Calculated properties

[DFT (PBEsol)] CdHgSeTe (P3m1) (remark: doubtful: it includes the strain energy of another functional's geometry): formation enthalpy = -0.3 eV per atom
[GFN1-xTB (tight binding)] NbTi₃C₄ (P4̄3m, cubic), uniaxial strain ε = +2% along [110]: strain-induced change in total energy = 1.185 meV atom⁻¹, uniaxial stress σ (positive in tension) = 1.514 GPa
[DFT (PBE)] ZrSrO₃ (Amm2, orthorhombic): mass density = 5.156 g/cm³, mean NN distance = 2.168 Å, lattice constant a = 4.164 Å, b lattice parameter = 5.889 Å, c lattice constant = 5.959 Å, mean Sr-site bond distance (CN = 5) = 2.743 Å; vs expt.: ZrSrO3 (Pnma): density 5.48 g/cm³
[SevenNet-0 (machine-learned potential)] TiGeO₄ (Cmmm, orthorhombic): lowest optical phonon frequency at Γ (imaginary shown as negative) = 113.2 cm^-1
[r2SCAN+rVV10] ScGe₂SbSe₅ (P3m1, trigonal) (remark: doubtful): CBM effective mass = 0.29 m_0
[DFT (PBEsol)] Ti₂LaCsTe₆ (P6̄m2, hexagonal): electronic density of states near the Fermi level (within about 0.2 eV) = 0.527 states/eV per atom
[DFT (PBEsol)] PbGe₄ (I4̄m2, tetragonal), (001) plane strained biaxially by +1.2%: (001) out-of-plane strain = -1.110 %
[LDA+SOC] Mg2SSe (P3m1): calculated minimum vertical band gap = 2.374 eV
[DFT (PBE)] GeSnSTe (R3m, rhombohedral): hole effective mass mh* harmonically averaged over directions = 0.170 m_0
[PET-OMat-S (machine-learned potential)] LiBiS2 (Amm2): lowest optical phonon frequency at Γ (imaginary shown as negative) = -102.5 cm^-1
[DFT (PBEsol)] TiZrHfN₃ (P3m1, trigonal): formation enthalpy = -1.9 eV per atom
[HSEsol] PbBr₂ (P6₃mc, hexagonal): calculated minimum vertical band gap = 3.292 eV; vs expt.: PbBr2 (Pnma): band gap 4.1 eV (8 K, two-photon excitation spectroscopy)
[DFT (PBE)] VWO₄ (P4̄2₁m, tetragonal): average volume per atom = 11 Å^3/atom
[DFT (PBEsol)] GaInSb₂ (P3m1, trigonal), (0001) plane strained biaxially by -2%: lowest optical phonon frequency at Γ (imaginary shown as negative) = 28.81 cm^-1
[r2SCAN meta-GGA] HfZr₂O₆ (I4/mmm, tetragonal), P = 4.5 GPa: average volume per atom = 11 Å^3/atom
[r2SCAN meta-GGA] TiSiO₄ (Cmmm, orthorhombic): CBM effective mass = 0.92 m_0